Calculated properties

EAM (force field) run on hexagonal Ti₅Ta (P6̄2m) (remark: doubtful: the cell is unstable against strain in DFT) finished: elastic constant C44 = 32.80 GPa, Poisson's ratio (Hill average) = 0.368, longitudinal speed of sound in a polycrystal = 4.818 km/s, transverse speed of sound in a polycrystal = 2.202 km/s, elastic Debye temperature = 283.1 K
hybrid DFT (HSE06) run on LaRh3Ga2 (P6/mmm) (remark: doubtful) finished: density of states within about 0.2 eV of the Fermi level = 0.447 states/eV per atom
DFT (r2SCAN) run on tetragonal AlBN₂ (P4̄m2), at 5 GPa finished: change in volume = -1.741 %
DFT (PBEsol) run on GaAlN2 (P-4m2), at 7.5 GPa finished: calculated band gap = 2.95 eV
DFT (r2SCAN) run on AgTlSe2O8 (C2/m) finished: volume = 15.1 Å³ per atom
DFT (PBEsol) run on tetragonal ZnLi₃ (I4/mmm) finished: density = 2.247 g/cm³, mean distance to the nearest neighbour = 2.785 Å, lattice constant a = 4.125 Å, lattice constant c = 7.486 Å, mean distance from the Li site to its 12 nearest neighbours = 2.829 Å
hybrid DFT (HSE06) run on rhombohedral SrAg₆F₈ (R3̄) finished: calculated band gap = 2.30 eV
RPA@r2SCAN run on tetragonal CuO (P4₂/mmc) finished: energy of formation = -0.67 eV per atom [lab value: CuO (C2/c): formation enthalpy -157 kJ/mol (298 K)]
hybrid DFT (HSE06) run on orthorhombic Mo₃B₄ (Immm) finished: density of states within about 0.2 eV of the Fermi level = 0.346 states/eV per atom, shear modulus (Hill average) = 205.6 GPa, Young's modulus (Hill average) = 512.5 GPa, Poisson's ratio (Hill average) = 0.246, longitudinal speed of sound in a polycrystal = 8.581 km/s, transverse speed of sound in a polycrystal = 4.979 km/s
DFT (PBEsol) run on Zn2Cd3SSe4 (Imm2) (remark: without LO-TO splitting) finished: top optical phonon = 285 cm⁻¹
PET-OMAD-S (machine-learned potential) run on rhombohedral La₂Ge₂Se (R3̄m) finished: bulk modulus = 64 GPa
DFT (PBEsol) run on monoclinic SrZnIn (C2/m) finished: density of states within about 0.4 eV of the Fermi level = 0.514 states/eV per atom, highest zone-centre vibration of the computed cell = 163.0 cm⁻¹
DFT (r2SCAN) run on trigonal InMnVH₆ (P312) (remark: doubtful: the cell isn't fully relaxed) finished: bulk modulus = 30 GPa
DFT (PBEsol) run on monoclinic Ag₂CdGeSe₂Te₂ (C2), -0.5% uniaxial strain along [010] (remark: without LO-TO splitting) finished: top optical phonon = 248 cm⁻¹
DFT (r2SCAN) run on tetragonal MgZn₂SSe₂ (I4̄m2) finished: lattice constant a = 3.995 Å, lattice constant c = 17.06 Å, density = 4.209 g/cm³, mean distance to the nearest neighbour = 2.425 Å, shortest distance from Se to its first shell of neighbours = 2.453 Å, longest distance from Se to its first shell of neighbours = 2.541 Å
MACE-MPA-0 (machine-learned potential) run on K3Li2I5 (Imm2) finished: shear modulus (Hill average) = 4.69 GPa, Young's modulus (Hill average) = 12.34 GPa, Poisson's ratio (Hill average) = 0.314, longitudinal speed of sound in a polycrystal = 2.372 km/s, transverse speed of sound in a polycrystal = 1.234 km/s, elastic Debye temperature = 119.0 K
DFT (PBEsol) run on Ga6As5Sb (P-4m2) finished: volume = 23.6 Å³ per atom
HISS run on tetragonal Au₃ZnAl₂ (P4/mmm) finished: calculated band gap = 0.00 eV
HISS run on orthorhombic WMoRu₂ (Pmmm) finished: lowest optical phonon at the zone centre (negative if imaginary) = 99.40 cm⁻¹
DFT (PBEsol) run on rhombohedral Sc₂ZnSiO₆ (R3) (remark: without LO-TO splitting) finished: top optical phonon = 702 cm⁻¹
r2SCAN+D3(BJ) run on monoclinic KYSeS (C2/m) finished: mean electronic relative permittivity = 4.623, long-wavelength refractive index (mean over directions) = 2.150
PET-OMat-S (machine-learned potential) run on RhIrCu6 (P4/mmm) finished: volume = 12.5 Å³ per atom
PET-OMAD-S+D3(BJ) (machine-learned potential) run on anatase HfO₂ (I4₁/amd), +1% uniaxial strain along [001] finished: volume = 13.7 Å³ per atom [lab value: unstrained HfO2 (P21/c): volume 11.53 Å³/atom (diffraction)]
r2SCAN+rVV10 run on rhombohedral GeSbTe₃ (R3m), -0.8% uniaxial strain along [1-100] (remark: without LO-TO splitting) finished: top optical phonon = 194 cm⁻¹
DFT (PBEsol) run on rhombohedral Ni₃PtAs₈ (R3̄) finished: density of states within about 0.4 eV of the Fermi level = 0.255 states/eV per atom, highest zone-centre vibration of the computed cell = 284.1 cm⁻¹, energy of mixing from PtAs2 and NiAs2 in the Pa-3 structure = 12.98 meV/atom
DFT (r2SCAN) run on MgO (R3m), on the lattice of ZnO finished: mean distance to the nearest neighbour = 1.968 Å, mean distance from the Mg site to its 4 nearest neighbours = 1.972 Å
hybrid DFT (HSE06) run on monoclinic YSc₃In₂N₆ (P2/m) finished: calculated band gap = 1.91 eV
OFR2 run on trigonal In₇SnPb (P312) finished: volume = 26.3 Å³ per atom
PET-MAD-S 1.6 (machine-learned potential) run on tetragonal Hf₂ZnIn (P4/mmm) (remark: without LO-TO splitting) finished: top optical phonon = 186 cm⁻¹
PET-OMAD-S (machine-learned potential) run on scheelite-type RbTcO₄ finished: elastic constant C44 = 9.38 GPa, Poisson's ratio (Hill average) = 0.312, longitudinal speed of sound in a polycrystal = 2.884 km/s, transverse speed of sound in a polycrystal = 1.506 km/s, elastic Debye temperature = 189.4 K
HSEsol run on kesterite Ag₂ZnSnTe₄, +2.25% biaxial strain in the (001) plane finished: calculated band gap = 0.81 eV
PET-MAD-S 1.6 (machine-learned potential) run on SrCuGe (P63/mmc), +1.6% biaxial strain in the (11-20) plane, other dimensions held finished: energy relative to the unstrained cell = 4.586 meV/atom, mean in-plane stress, positive in tension = 1.908 GPa